Computed values

r2SCAN predicts that BaZrPI [R3m] (remark: doubtful: the average over energy may be far from the value at the Fermi level itself, and can even change the other way) has a density of states within about 0.2 eV of the Fermi level of 0.349 states/eV per atom. r2SCAN+rVV10 gives Pb₃Fe₂Mn [Cmmm] a volume of 21 Å³/atom. PBEsol predicts that Fe2PtMnNi4 [P4/mmm] has a longitudinal speed of sound in a polycrystal of 5.527 km/s, a transverse speed of sound in a polycrystal of 2.984 km/s and an elastic Debye temperature of 439.6 K. PBEsol gives Al₆K [Pm3̄m] a volume of 35 Å³/atom. HSE12+SOC gives C4H12Br6O4Ta2 [P-1] (at 0.5 GPa) a theoretical band gap of 3.9 eV. r2SCAN+rVV10 gives InAgAuCo [I4̄m2] a magnetic moment of 0.0 μB/atom. HSE06+D3 gives BiNS₂F₆ [Cmmm] ([100], [010] shear strain component = +1.5%) a theoretical band gap of 3.1 eV. PET-OMat-S (machine-learned potential) predicts that BaPd5 [F-43m] has a volume of 20 Å³/atom. PET-OMat-S (machine-learned potential) predicts that TiNi₅Co [I4mm] has an elastic constant C44 of 112.5 GPa, a Poisson's ratio (Hill average) of 0.322, a longitudinal speed of sound in a polycrystal of 5.824 km/s, a transverse speed of sound in a polycrystal of 2.984 km/s and an elastic Debye temperature of 441.2 K. LDA gives Sn₂CuO₃ [P4mm] (uniaxially strained by -0.75% along [110]) a theoretical band gap of 0.0 eV. r2SCAN gives thortveitite-type scandium pyrogermanate an onset of strong absorption (10 per μm) of 5.492 eV, a reflectance at 589 nm of 9.863 %, a refractive index at 589 nm of 1.916, an extinction coefficient at 589 nm of 0.000, a refractive index at 193 nm of 2.525 and an extinction coefficient at 193 nm of 0.707. As measured, Sc2Ge2O7 (C2/m) has a refractive index of 1.847. PBEsol predicts that Ga₅Mn₂ [P4/mbm] (P = 3 GPa) has a magnetic moment of 0.5 μB/atom. Experiment gives Ga5Mn2 (P4/mbm) at ambient pressure a saturation moment per atom of 0.3871 μB (magnetisation measurement). PBEsol gives ZrSnO₃ [Amm2] (biaxially strained by -0.5% in the (010) plane) a volume of 14 Å³/atom. HSE06 predicts that SnLi₂GeS₄ [Cm] (biaxially strained by -1.5% in the (100) plane) has a volume of 21 Å³/atom. r2SCAN gives YO2 [Fm-3m] a volume of 13 Å³/atom. Measurements on YO2 (P21/c) find a volume of 17.16 Å³/atom (diffraction). DSH predicts that Ca₅P₈ [C2/m] has a theoretical smallest direct gap of 1.997 eV.